Simulation summary

At the HSE06 hybrid DFT level, NaGdTi2O6 (Cmc21) shows a theoretical least direct gap of 4.30 eV and a theoretical band gap with spin-orbit coupling of 4.14 eV.
At the HSE06 hybrid DFT level, tungsten sulfoselenide (P-6) shows a theoretical band gap of 1.25 eV. As measured, WSeS (P3m1) has an optical gap of 1.89 eV (film, 1 layer, 4 K, reflectance contrast and photoluminescence).
At the Boltzmann equation in PET-MAD, on a structure that the potential relaxed and DFT didn't level, Li5BaYHgSb4 (P3m1) (temperature: 300) shows a share of the lattice thermal conductivity that is tunnelling between modes at 300 K by the Boltzmann equation in a learned potential of 18.18 %, a share of the heat-carrying phonons' scattering that is by four-phonon collisions at 300 K by the Boltzmann equation in a learned potential of 13.0 %, a free path beyond which half of the heat is carried at 300 K by the Boltzmann equation in a learned potential of 16.5 nm, a lattice thermal conductivity along a at 300 K by the Boltzmann equation in a learned potential of 1.00 W/(m K), a lattice thermal conductivity along b at 300 K by the Boltzmann equation in a learned potential of 1.00 W/(m K) and a lattice thermal conductivity along c at 300 K by the Boltzmann equation in a learned potential of 0.57 W/(m K).
At the r2SCAN+rVV10 level, LiIrSe2(10-13) (P-3m1) shows a surface energy of 0.81 J/m².
At the an optimally tuned hybrid (PBE-based) level, IrP2 (Fdd2) shows a tuned share of exact exchange at short range of 12.7 % and a spread of the Wannier function that it's tuned on of 3.84 Å².
At the r2SCAN meta-GGA level, MnCoGe(101) (Ima2) shows a surface energy of 1.44 J/m².
At the r2SCAN meta-GGA level, Na3C4S (Immm) shows a logarithmic mean energy of the phonons that couple of 33.0 meV, a London penetration depth without defects in r2SCAN of 69 nm, a coherence length without defects in r2SCAN of 73 nm, a spread of the superconducting gap over the Fermi surface in r2SCAN of 61 % and a product of λ and the phonons' mean square energy in r2SCAN of 4828 meV².
At the r2SCAN meta-GGA level, palladium diarsenide (Pnnm) shows a formation energy of -0.33 eV per atom.
According to Meep, on r2SCAN with the gap of HSE06, Pb2HfTiO6 (Pc) has an efficiency of a flat lens's zone at 532 nm of 56 %.
At the r2SCAN+rVV10, Reuss's bound at 300 K level, MoTe3O9 (P31c) shows a Reuss bulk modulus at 300 K by r2SCAN of 48.1 GPa.
According to r2SCAN, intrinsic part, bands filled at 300 K, Hf3TaPbBi3 (R3) has a spin Hall conductivity in r2SCAN with the spin along its own flow of 208 ħ/e S/cm and a spin Hall conductivity in r2SCAN of -520 ħ/e S/cm.
According to r2SCAN meta-GGA, actinium(III) oxide (P-3m1) has a volume of 18.4 Å³ per atom. In experiments on Ac2O3 (P-3m1), the volume is 18.16 Å³/atom (diffraction).
According to HSE06 hybrid DFT, MgAl10N2O19 (C2/m) has a theoretical least direct gap of 2.66 eV.
At the r2SCAN+rVV10 level, Ag2CuTaS4(010) (Pmn2_1) shows an ionization energy of 5.76 eV.
According to r2SCAN meta-GGA, ordered W1.5Mo0.5ReC3(21-30) (P-6) has a surface energy of 3.76 J/m².
According to r2SCAN meta-GGA, CsRbPbSnBi2 (P2_12_12_1) has a volume of 46.0 Å³ per atom.